First-principles data

Sr₂Pd₂In₃(001) surface in C2/m, 20.9 Å thick | HSEsol | work function φ: 3.7 eV
Pb3Sn3SeTe5 in P2/m, (110) surface, 7.7 Å film | HISS | EA: 4.1 eV
SbGaSe2Te in Pm, sheet, 2 layers | r2SCAN+D3(BJ) | energy of cleavage: 0.3 J/m2
Ti2Nb6GaB7 in Cm, close pair | r2SCAN+rVV10 | electronic DOS in a window of about ±0.4 eV centered on the Fermi energy: 0.290 states/eV per atom | binding energy Eb of the defect pair (negative for attraction): 0.219 eV
Sn₂PtS₄Se₂ in Cm, 2D form, 1-layer slab | HSE06+D3 (remark: doubtful) | EA: 4.6 eV
Au₄Cu in I4/mmm, Pd atom occupying an Au lattice site (PdAu) (next to 8 Au and 4 Cu), 1 of 20 replaced | r2SCAN+SOC (remark: doubtful: the k-mesh, or the interpolation on it, may be too coarse) | electronic DOS in a window of about ±0.4 eV centered on the Fermi energy: 0.265 states/eV per atom
Rb₆Ag₃Cr₃Se₂Cl₁₆ in P1, middle dopant pair | HLE17 (remark: doubtful) | net μ_spin per cell: 7 μ_B | maximum local spin moment: 3.267 μ_B
HfRu2FeC in P4/mmm | r2SCAN | unit-cell parameter a: 4.054 Å | lattice parameter c: 3.834 Å
PbI2, Sn substituting for Pb in a sheet, 1 in 12 | r2SCAN | IP: 6.3 eV
CsZnAs in P-6m2, (11-20) surface, 10.6 Å film | r2SCAN+SOC | specific surface energy: 0.3 J/m2
Ti₄AuInN₂ in P6̄m2, neutral vacant Au site (VAu), 32-atom cell, chemical potentials of the pure elements | PET-OMat-S (machine-learned potential) | defect formation enthalpy ΔHf: 1.8 eV
Ti5In2Sb in I4/mmm, (100) surface, 4.1 Å film | WC | work function φ: 3.7 eV
ordered LaP₀.₂As₀.₈(100) surface in Immm, 4.3 Å thick | HSE03+SOC | calculated minimum direct band gap: 1.309 eV
Ga₆AlAs₇ in C2, neutral F at an interstitial site (Fᵢ), 56-atom cell, chemical potentials of the pure elements | HSE06 (remark: doubtful: it includes the strain energy of another functional's geometry) | defect formation enthalpy ΔHf: -1.8 eV
V₃Cu₂ in I4/mmm | HSE06 | calculated energy band gap: 0.0 eV
MgF2 in Pbcn, (010) surface, 8.3 Å film | WC | EA: 1.7 eV
NiAuAgIn₂ in P3m1 | optB86b-vdW | electronic DOS in a window of about ±0.2 eV centered on the Fermi energy: 0.476 states/eV per atom
Sc2PtPd, (110) film, about 9 Å thick | r2SCAN (remark: doubtful) | electronic DOS in a window of about ±0.2 eV centered on the Fermi energy: 0.562 states/eV per atom
MnS₂ in P3̄m1, 2D form, 1-layer slab | LDA | calculated energy band gap: 0.0 eV; vs observed: bulk MnS2 (Pa-3): band gap 2.0 eV (approximate value quoted from Zhou et al.)
Cd2SeTe in I-42d, (110) surface, 8.9 Å film | HSEsol | calculated minimum direct band gap: 2.098 eV
UAsTe(100) surface in P4/nmm, 8.1 Å thick | PBEsol | electronic DOS in a window of about ±0.2 eV centered on the Fermi energy: 2.386 states/eV per atom | near-EF spin polarization: 99.27 % | maximum local spin moment: 1.922 μ_B
NbMoCo₈Al₂ in P3m1 | r2SCAN+rVV10 | electronic DOS in a window of about ±0.4 eV centered on the Fermi energy: 0.945 states/eV per atom | near-EF spin polarization: -39.34 % | maximum local spin moment: 1.854 μ_B
VPd₂Ag in P4/mmm | rVV10 | calculated energy band gap: 0.0 eV
Ta₆CoSn₂ in P31m, neutral H at an interstitial site (Hᵢ), supercell of 27 atoms | r2SCAN | maximum host-atom displacement Δr_max: 0.059 Å